Simulation summary

According to B1WC, NiWO4 in P2/c (under biaxial strain of -0.75% in the (010) plane) (remark: not the ground state) has a theoretical bandgap energy of 2.97 eV. Experimentally, unstrained NiWO4 (monoclinic wolframite, P2/c) has a band gap of 3.0 eV (powder, 300 K, optical absorption).
At the HSE level, TaNbCu3Al3 in P4mm (+3% biaxial strain in the (001) plane, other dimensions held) shows a theoretical bandgap energy of 0.00 eV.
According to PBEsol+DMFT, Fe3Al2Ge in P-3m1 has a theoretical bandgap energy of 0.00 eV.
At the r²SCAN level, LaAl2Si2 in P-3m1 (in the unit cell of MgAl2Si2) shows a theoretical bandgap energy of 0.00 eV.
According to BEEF-vdW, SrRhSn in P4/nmm has a theoretical bandgap energy of 0.00 eV.
At the LAK level, Ru3Ga in I4/mmm shows a theoretical bandgap energy of 0.00 eV.
According to GGA-PBEsol, La4Pt2Cu3Ag3 in Fmm2 has a theoretical bandgap energy of 0.00 eV.
According to GGA-PBEsol, ferroelectric LiTaO3 in R3c (+1.6% biaxial strain in the (10-10) plane, other dimensions held) has a theoretical bandgap energy of 3.66 eV. When unstrained LiTaO3 (R3c) is measured, the band gap is 4.7 eV.
According to B3LYP, PbGaAlO4 in P4/nbm has a theoretical bandgap energy of 4.05 eV.
At the rMS-RPBEl level, Zr2TiNiSi4 in Pm shows a theoretical bandgap energy of 0.00 eV.
At the HSEsol+SOC level, Mg6Al2N in Fm-3m (in the unit cell of Mg6In2N) shows a theoretical bandgap energy of 0.00 eV.
According to N12, rock-salt PbSe in Fm-3m (uniaxially strained by -3.6% along [111]) (remark: doubtful: the gap is so narrow that the bands may be crossed or inverted) has a theoretical bandgap energy of 0.07 eV. When unstrained PbSe (halite, Fm-3m) is measured, the band gap is 0.26 eV (298 K).